## tetragonal Zr5S4 (#87), at 20 GPa
r²SCAN results
volume change: -15.55 %

## tetragonal Pt2Ni2Ru3Rh (#107)
HSE results
E_f: 0.07 eV per atom

## orthorhombic V6CrRu (#65), at 5 GPa
HSE results
density of states N(E) averaged over approximately E_F ± 0.2 eV: 0.662 states/eV per atom

## trigonal Y2H2FBr3 (#156)
LDA results
remark: doubtful: it includes the strain energy of another functional's geometry
E_f: -2.25 eV per atom

## monoclinic Ag7Pb3 (#12)
r²SCAN results
density of states N(E) averaged over approximately E_F ± 0.2 eV: 0.318 states/eV per atom

## orthorhombic Ag2NiGeSe4 (#31)
BLYP results
density of states N(E) averaged over approximately E_F ± 0.4 eV: 0.649 states/eV per atom

## delta-GaSe (P63mc), +4.5% shear strain between [1-100] and [11-20]
HSE06+D3(BJ) results
computed bandgap: 1.72 eV
expt.: GaSe (P63mc): band gap = 3.5 eV (film, 1 layer, 77 K, scanning tunnelling spectroscopy)

## B2 PdAl, ε_[111] = -0.5%, uniaxial
r2SCAN+rVV10 results
volume per atom: 14.1 Å3/atom

## C7H6N4S (P-1)
LDA results
volume per atom: 9.8 Å3/atom
expt.: volume = 11.13 Å³/atom (100 K, diffraction)

## NaYbSe2 (P63/mmc)
GGA-PBEsol results
remark: 4f levels left out
hole effective mass (harmonic mean over directions): 0.412 mₑ

## zircon-type LuCrO4, ferromagnetic (001) planes stacked antiferromagnetically
optPBE-vdW results
magnetization M: 0.00 Bohr magnetons per atom

## rhombohedral Pr2CoCrO6 (#148)
SevenNet-l3i5 (machine-learned potential) results
lowest zone-centre optic mode frequency (negative when imaginary): -32.58 cm-1